| crystal | symmetry | system | functional | remark | result | experiment |
|---|---|---|---|---|---|---|
| Ga3PSb2 | Imm2 | -1.2% biaxial strain in the (010) plane | DFT (PBEsol) | - | V/N 25.0 Å³ per atom | - |
| MnGeO4 | Cmmm | +1% biaxial strain in the (001) plane | PBEsol+U | - | largest atomic spin magnetic moment 2.928 μ_B | - |
| enargite-type copper selenophosphate | - | -1% biaxial strain in the (100) plane | DFT (PBEsol) | - | V/N 19.8 Å³ per atom | unstrained Cu3PSe4 (Pmn21): volume = 20.45 Å³/atom (diffraction) |
| CaZnSn2 | P4/mmm | - | DFT (PBEsol) | doubtful | average vF 6.652 10⁵ m/s | - |
| Hg2BiCl | R3m | - | DFT (PBE) | - | E_f -0.17 eV/atom | - |
| ordered In0.5Al0.5Sb | P3m1 | - | PET-OMat-S+D3(BJ) (machine-learned potential) | - | modulus of rigidity (Hill average) 20.34 GPa; Young's modulus E in the Hill approximation 53.11 GPa; elastic stiffness constant C11 76.51 GPa; elastic stiffness constant C12 32.24 GPa; elastic stiffness constant C13 26.70 GPa; elastic stiffness constant C33 85.48 GPa | - |
| Pb2ZrSnSe6 | Cm | - | rSCAN | - | me* 0.62 m0 | - |
| ZrTiO4 | P2/c | +2% biaxial strain in the (010) plane, other dimensions held | DFT (PBEsol) | - | E_strain 11.26 meV per atom; average in-plane stress (tensile positive) 7.224 GPa | - |
| Ta2W2Mo3 | C2/m | - | EAM (force field) | without LO-TO splitting | highest optical phonon frequency at Γ 244 cm-1 | - |
| ordered W0.25Mo0.75Te2 | Imm2 | at 4.5 GPa | optB88-vdW | - | hole effective mass (harmonic mean over directions) 1.203 m0 | - |
| MnFePtAl | F-43m | - | SCAN | - | theoretical E_gap 0.00 eV | - |
| ReCl6 | R-3 | at 6 GPa | DFT (PBEsol) | - | density of states within about 0.2 eV of the Fermi energy 0.564 states/eV per atom; spin polarization ratio near the Fermi energy 40.36 %; largest atomic spin magnetic moment 0.714 μ_B | - |
| GaB3N2Sb2 | Cm | - | r2SCAN+D3(BJ) | doubtful: it includes the strain energy of another functional's geometry | E_f -0.02 eV/atom | - |
| ordered Ta0.5Nb0.5N | P-6 | - | PET-OMat-S (machine-learned potential) | - | lowest optical phonon frequency at Γ (imaginary shown as negative) 151.3 cm-1 | - |
| AgCuS (silver copper sulfide) | Cmcm | at 20 GPa | DFT (PBEsol) | - | theoretical E_gap 0.00 eV | AgCuS (room-temperature orthorhombic (beta), Cmc21) at ambient pressure: band gap = 0.9 eV (optical diffuse reflectance) |
| In6AlP5As2 | R3m | - | DFT (r2SCAN) | - | theoretical E_gap 0.88 eV | - |
| CsCdClI2 | Pmmm | -1% biaxial strain in the (010) plane | DFT (PBE) | doubtful | me* 0.43 m0 | - |
| V3Ga2N | P4132 | - | DFT (PBEsol) | - | density of states within about 0.4 eV of the Fermi energy 0.631 states/eV per atom | - |
| CuNi4GaSe8 | F-43m | -1.5% biaxial strain in the (110) plane | DFT (r2SCAN) | - | density of states within about 0.4 eV of the Fermi energy 0.569 states/eV per atom | - |
| InGa3As4 | P-43m | - | revTPSS | - | V/N 24.2 Å³ per atom | - |
| La4PdNiO8 | C2/m | - | DFT (PBE) | not the ground state | density of states within about 0.4 eV of the Fermi energy 0.178 states/eV per atom; spin polarization ratio near the Fermi energy -15.84 %; largest atomic spin magnetic moment 0.964 μ_B | - |
| Mg6S4SeTe | P3m1 | - | DFT (PBEsol) | - | V/N 24.7 Å³ per atom | - |
| PtNi4Zn5 | C2/m | +1.5% uniaxial strain along [100] | PET-OMat-S (machine-learned potential) | - | V/N 12.7 Å³ per atom | - |
| Sb3As5O12 | P1 | - | PBEsol+D3 | - | theoretical lowest direct bandgap 3.279 eV | - |